Simulation summary

r²SCAN gives Ca3La2Ag3CrF18 [P1] a V/N of 13 Å3/atom. r2SCAN+rVV10 gives Cs3Tb2Br9 [R-3c] a V/N of 36 Å3/atom. Experiment gives it a volume of 36.05 Å³/atom (diffraction). r²SCAN predicts that natisite-type Li2VSiO5 has a V/N of 10 Å3/atom. When it is measured, the volume is 9.98 Å³/atom (293 K, diffraction). HSE06+D3 predicts that CdAl2SnAs4 [I-42m] has a V/N of 24 Å3/atom. r²SCAN gives Hf2CuAl3 [R-3m] a V/N of 16 Å3/atom. r²SCAN predicts that LaRh2B2N [I4/mmm] has a V/N of 13 Å3/atom. HSE gives ordered InAs0.125P0.875 [F-43m] a V/N of 26 Å3/atom. r2SCAN+rVV10 predicts that Cd4BeTe5 [I-4] has a V/N of 32 Å3/atom. r2SCAN+rVV10 predicts that Cu6InGe [Pmm2] has a V/N of 13 Å3/atom. r2SCAN+U gives BiTi7Si8O28 [C2] a V/N of 11 Å3/atom. r²SCAN predicts that K2C2O4 [Pbam] has a V/N of 14 Å3/atom. When it is measured, the volume is 14.35 Å³/atom (diffraction). r²SCAN predicts that LaNiP [P63/mmc] has a V/N of 19 Å3/atom. r2SCAN+rVV10 gives half-Heusler TiPdSn [F-43m] a V/N of 19 Å3/atom. r²SCAN gives MnCo5Al2 [I4/mmm] a V/N of 12 Å3/atom. r²SCAN predicts that MnCoSn4 [I422] has a V/N of 19 Å3/atom. r²SCAN predicts that CaY2Ga6 [P6/mmm] has a V/N of 21 Å3/atom. r2SCAN+rVV10 predicts that Ti4NiAg [P4/mmm] has a V/N of 16 Å3/atom. r2SCAN+rVV10 gives Zn2Ta2O7 [C2/m] a V/N of 13 Å3/atom. r2SCAN+rVV10 gives ZnZrNb2O8 [C2/c] a V/N of 11 Å3/atom. r²SCAN predicts that La3Ag4Si4 [Immm] has a V/N of 22 Å3/atom. r²SCAN predicts that Sr2NiGe3 [Fmmm] has a V/N of 24 Å3/atom. r²SCAN gives Cu2MgSiTe4 [I-42m] a V/N of 28 Å3/atom. r²SCAN gives Sr3Ga2O6 [R-3c] a V/N of 16 Å3/atom. r2SCAN+rVV10 predicts that Zr4GaC2 [P63/mmc] has a V/N of 17 Å3/atom.